{"formula": "SrCoPdO6", "sg": "P312, #149", "case": "keeping the SrRhPdO6 lattice", "xc": "r2SCAN meta-GGA", "near-Fermi-level density of states (DOS, window half-width ≈ 0.2 eV) [states/eV per atom]": 0.515, "spin polarization around the Fermi energy [%]": -99.63, "highest spin moment of any atom [μ_B]": 1.265}
{"formula": "NbCoNiCu", "sg": "Pmmm, #47", "xc": "PBEsol+SOC", "near-Fermi-level density of states (DOS, window half-width ≈ 0.2 eV) [states/eV per atom]": 1.260}
{"formula": "Nb3W3Ga2", "sg": "R32, #155", "case": "+1.5% biaxial strain parallel to (11-20)", "xc": "DFT (PBEsol)", "near-Fermi-level density of states (DOS, window half-width ≈ 0.2 eV) [states/eV per atom]": 1.017, "total energy per atom referenced to zero strain [meV atom⁻¹]": 6.742, "mean in-plane normal stress in the tension-positive convention [GPa]": 4.504}
{"formula": "Ta4NbMo5", "sg": "P4/mmm", "case": "+2.25% shear strain between [100] and [001]", "xc": "DFT-LDA", "near-Fermi-level density of states (DOS, window half-width ≈ 0.2 eV) [states/eV per atom]": 0.652}
{"formula": "CuSbSe", "sg": "Pmn21", "xc": "DFT (PBEsol)", "near-Fermi-level density of states (DOS, window half-width ≈ 0.2 eV) [states/eV per atom]": 0.334}
{"formula": "Ta2W3Ru4", "sg": "P-3m1", "xc": "HISS", "near-Fermi-level density of states (DOS, window half-width ≈ 0.2 eV) [states/eV per atom]": 0.466}
{"formula": "Y2AuMg", "sg": "Fm-3m", "case": "on the lattice of Y2AuZn", "xc": "SCAN+rVV10", "near-Fermi-level density of states (DOS, window half-width ≈ 0.2 eV) [states/eV per atom]": 0.632, "mean magnitude of the group velocity on the Fermi surface [10⁵ m/s]": 4.345}
{"formula": "MnGa4", "sg": "Im-3m, #229", "xc": "LDA (VWN)", "remark": "not the ground state", "near-Fermi-level density of states (DOS, window half-width ≈ 0.2 eV) [states/eV per atom]": 0.512, "spin polarization around the Fermi energy [%]": 35.59, "highest spin moment of any atom [μ_B]": 0.467, "lab value": "ordered moment 0.8 μB (for Mn, at 1.5 K, by neutron powder diffraction, on a polycrystal)"}
{"formula": "ScTe (scandium monotelluride)", "sg": "P6_3/mmc, #194", "xc": "DFT (PBEsol)", "near-Fermi-level density of states (DOS, window half-width ≈ 0.2 eV) [states/eV per atom]": 0.551}
{"formula": "Sc3AlO", "sg": "Pm-3m", "xc": "r2SCAN+rVV10", "near-Fermi-level density of states (DOS, window half-width ≈ 0.2 eV) [states/eV per atom]": 0.662}
{"formula": "rutile MoO2", "sg": "P42/mnm", "case": "+1.5% biaxial strain in the (110) plane", "xc": "HSE06 hybrid DFT", "near-Fermi-level density of states (DOS, window half-width ≈ 0.2 eV) [states/eV per atom]": 0.083, "spin polarization around the Fermi energy [%]": 100, "highest spin moment of any atom [μ_B]": 1.439}
{"formula": "tetragonal BaCoS2", "sg": "P4/nmm, #129", "xc": "DFT (PBEsol)", "near-Fermi-level density of states (DOS, window half-width ≈ 0.2 eV) [states/eV per atom]": 0.722, "spin polarization around the Fermi energy [%]": -4.34, "highest spin moment of any atom [μ_B]": 0.091, "lab value": "ordered moment 3 μB (for Co, roughly, by neutron diffraction, on a powder)"}
{"formula": "Mo5Sn", "sg": "Cmmm, #65", "xc": "r2SCAN meta-GGA", "near-Fermi-level density of states (DOS, window half-width ≈ 0.2 eV) [states/eV per atom]": 0.871}
{"formula": "Pt3Ag2Cu2", "sg": "C2/m, #12", "xc": "r2SCAN meta-GGA", "near-Fermi-level density of states (DOS, window half-width ≈ 0.2 eV) [states/eV per atom]": 0.450, "modulus of rigidity (Hill average) [GPa]": 46.27, "Young's modulus E in the Hill approximation [GPa]": 127.8, "Poisson's ratio νH in the Hill approximation": 0.381, "longitudinal sound velocity vl (polycrystalline) [km/s]": 4.018, "isotropic aggregate VS [km/s]": 1.763}
{"formula": "Ta (elemental tantalum)", "sg": "Fd-3m, #227", "xc": "HSE06 hybrid DFT", "near-Fermi-level density of states (DOS, window half-width ≈ 0.2 eV) [states/eV per atom]": 0.641}
{"formula": "Hf2ScN", "sg": "R3m, #160", "xc": "r2SCAN meta-GGA", "near-Fermi-level density of states (DOS, window half-width ≈ 0.2 eV) [states/eV per atom]": 0.721, "mean magnitude of the group velocity on the Fermi surface [10⁵ m/s]": 2.600}
{"formula": "TiAgAl3", "sg": "P3m1, #156", "xc": "DFT (PBEsol)", "near-Fermi-level density of states (DOS, window half-width ≈ 0.2 eV) [states/eV per atom]": 0.637}
{"formula": "Zr2S", "sg": "P6_3/mmc, #194", "xc": "DFT-LDA", "near-Fermi-level density of states (DOS, window half-width ≈ 0.2 eV) [states/eV per atom]": 0.452}
{"formula": "MgTaCo4Ga2", "sg": "P4/mmm", "case": "+2.25% uniaxial strain along [110]", "xc": "OFR2", "near-Fermi-level density of states (DOS, window half-width ≈ 0.2 eV) [states/eV per atom]": 0.485, "spin polarization around the Fermi energy [%]": 62.72, "highest spin moment of any atom [μ_B]": 0.412}
{"formula": "Hf2LiNi3Al2", "sg": "P3m1, #156", "xc": "optPBE-vdW", "near-Fermi-level density of states (DOS, window half-width ≈ 0.2 eV) [states/eV per atom]": 0.625}
{"formula": "LuB2C2", "sg": "P4/mbm, #127", "case": "sheared by +1.5% between the [110] and [001] axes", "xc": "r2SCAN meta-GGA", "near-Fermi-level density of states (DOS, window half-width ≈ 0.2 eV) [states/eV per atom]": 0.159, "total energy per atom referenced to zero strain [meV atom⁻¹]": 0.549, "shear stress [GPa]": 1.239}
{"formula": "C11b Cr2Al", "sg": "I4/mmm, #139", "case": "external pressure of 6 GPa", "xc": "optB88-vdW", "near-Fermi-level density of states (DOS, window half-width ≈ 0.2 eV) [states/eV per atom]": 0.841, "mean magnitude of the group velocity on the Fermi surface [10⁵ m/s]": 2.792}
{"formula": "Mn8Sn", "sg": "I4/mmm, #139", "xc": "r2SCAN meta-GGA", "near-Fermi-level density of states (DOS, window half-width ≈ 0.2 eV) [states/eV per atom]": 1.003}
{"formula": "TiCoCu", "sg": "I4mm, #107", "case": "external pressure of 7.5 GPa", "xc": "TM", "near-Fermi-level density of states (DOS, window half-width ≈ 0.2 eV) [states/eV per atom]": 0.698, "mean magnitude of the group velocity on the Fermi surface [10⁵ m/s]": 2.270, "spin polarization around the Fermi energy [%]": -42.08, "highest spin moment of any atom [μ_B]": 0.809}